EuC2 (I4/mmm): theory against experiment

### Net moment
| source | value | notes |
|---|---|---|
| DFT (r2SCAN) | 0 μB/atom | calculated |
| experiment | 2.333 μB | saturation moment per atom, magnetization |